DFT results

We ran r²SCAN on cubic intermetallic MnNiRuSn in F-43m and found that its maximum magnetic moment on an individual atom is 3.81 μ_B, its net magnetization is 1.01 T, its magnitude of the spin polarization at the Fermi level is 88 % and its min(E_non-FM) − EFM is 64 meV per magnetic atom. In the lab, MnNiRuSn (alloy, L2_1-type with Ni/Ru disorder on 4c/4d, Fm-3m) shows a saturation moment per atom of 0.4425 μB (3 K, SQUID magnetisation).